Q: What does PBE0@PBE give for Ge2SSe in Pmn21, #31 (under biaxial strain of -1.5% in the (010) plane, other dimensions fixed)?
A: The computed band gap E_g is 1.6 eV.
In experiments on unstrained Ge2SSe (alloy, Pnma), the band gap is 1.28 eV (optical absorption).

Task: estimate the DFT-r2SCAN result for SrSi6N8 in Imm2 (-3% uniaxial strain along [001]) (remark: doubtful).
Answer: reciprocal of the direction-averaged inverse hole effective mass 1.675 m_0

Q: What does PET-OMat-S (machine-learned potential) give for PdAgAuIn in P3m1, #156?
A: The c44 is 37.71 GPa, the polycrystalline Poisson's ratio ν (Hill average) is 0.404, the isotropic aggregate V_P is 3.097 km s⁻¹, the transverse wave speed c_T in a polycrystalline solid is 1.244 km s⁻¹ and the elastic Debye temperature θ_D is 158.0 K.

Q: What does DFT-PBEsol give for disilicon dinitride oxide in Cmc21, #36 ((001)-plane biaxial strain: +2.4%)?
A: The cell volume per atom is 12 Å^3/atom.
In experiments on unstrained Si2N2O (Cmc21), the volume is 11.82 Å³/atom (diffraction).

Q: What does DFT-PBEsol give for caesium sulfide in P63/mmc, #194?
A: The ΔH_f is -1.0 eV/atom.
In the lab, Cs2S (Pnma) shows a formation enthalpy of -87 kcal/mol (298 K).

Task: estimate the DFT (LDA) result for PbZnO2 in P4mm, #99 (uniaxial strain ε = +2.4% along [110]) (remark: doubtful: it includes the strain energy of another functional's geometry).
Answer: E_strained − E_unstrained 14.69 meV/atom

Q: What does DFT-PBE give for PbSn4Se5 in I4/mmm, #139?
A: The c44 is 18.62 GPa, the polycrystalline Poisson's ratio ν (Hill average) is 0.247, the isotropic aggregate V_P is 3.738 km s⁻¹, the transverse wave speed c_T in a polycrystalline solid is 2.168 km s⁻¹ and the elastic Debye temperature θ_D is 234.6 K.

Task: estimate the r²SCAN+D3(BJ) result for a nanosheet of SrSn3O4 (remark: doubtful).
Answer: CBM depth below vacuum 3.6 eV

Task: estimate the SevenNet-l3i5 (machine-learned potential) result for IrO2 in Pa-3.
Answer: modulus of rigidity (Hill average) 105.0 GPa, Young's modulus (Voigt–Reuss–Hill average) 281.3 GPa, c11 425.3 GPa, c12 224.3 GPa, c44 108.2 GPa and polycrystalline Poisson's ratio ν (Hill average) 0.339

Q: What does DFT (LDA) give for GeSi9 in R3m (+1.5% biaxial strain in the (0001) plane)?
A: The electron band mass is 0.27 m_0.

Task: estimate the DFT-PBE result for aluminium selenide in R-3c, #167 (same cell size and shape as Al2S3).
Answer: electron band mass 0.35 m_0

Task: estimate the PW91 result for AlB2-type magnesium diboride in P6/mmm, #191 (pressure: 3 GPa).
Answer: (ρλ)_ab 8.395 10⁻¹⁶ Ω m² and bulk resistivity × MFP, c direction 10.31 10⁻¹⁶ Ω m²

Q: What does MACE-MPA-0 (machine-learned potential) give for Ca2MgH4P2O10 in P-1 (+1% biaxial strain in the (001) plane)?
A: The E_strained − E_unstrained is 1.010 meV/atom and the avg. in-plane stress (+ = tension) is 1.548 GPa.

Q: What does DFT (LDA) give for CdAg in Pm-3m?
A: The computed band gap E_g is 0.0 eV.
Experimentally, CdAg (Pm-3m) has a band gap of 0 eV (metallic, no gap).

Task: estimate the DFT-PBEsol result for La2ReO5 in P4/n.
Answer: c33 161.0 GPa, c44 58.40 GPa, polycrystalline Poisson's ratio ν (Hill average) 0.311, isotropic aggregate V_P 5.148 km s⁻¹, transverse wave speed c_T in a polycrystalline solid 2.698 km s⁻¹ and elastic Debye temperature θ_D 369.9 K

Q: What does PBE+U give for Gd3Ru8C6 in Fmmm, #69?
A: The magnetic moment is 1.3 Bohr magnetons per atom.